DFT results

We ran PET-OMat-S (machine-learned potential) on tetragonal Y$_3$Pt$_2$Ga in P4/mmm and found that its formation enthalpy is -1.01 eV/atom.
We ran r²SCAN on tetragonal HfS$_2$ in I4/m (fixed TiS$_2$ cell) and found that its theoretical electronic band gap is 0.71 eV. In experiments on unstrained HfS2 (CdI2-type layered hexagonal, P-3m1), the band gap is 2.01 eV (single crystal, 300 K, optical absorption).
We ran rVV10 on trigonal ZrNb$_2$Te$_6$ in P$\bar{3}$1m and found that its atomic volume is 28.8 A^3/atom.
When AlBAsSb in R3m (at 2 GPa) is calculated with HSE06, the D(E) averaged from about 0.2 eV below to about 0.2 eV above E$_F$ is 0.229 states/eV per atom and the ⟨v$_F$⟩ is 11.83 10⁵ m/s.
We ran PET-OMat-S (machine-learned potential) on tetragonal Ti$_3$W$_2$Al in P4/mmm and found that its bulk modulus K is 149 GPa.
When monoclinic K$_2$CdGeS$_4$ in C2 is calculated with r²SCAN+D3(BJ), the theoretical smallest direct gap is 2.848 eV.
We ran LDA on hexagonal ZrAuAl in P$\bar{6}$m2 and found that its atomic volume is 17.7 A^3/atom.
When CsNaSe in P-6m2 (on the lattice of CsNaS) is calculated with vdW-DF3-opt1, the theoretical electronic band gap is 1.82 eV.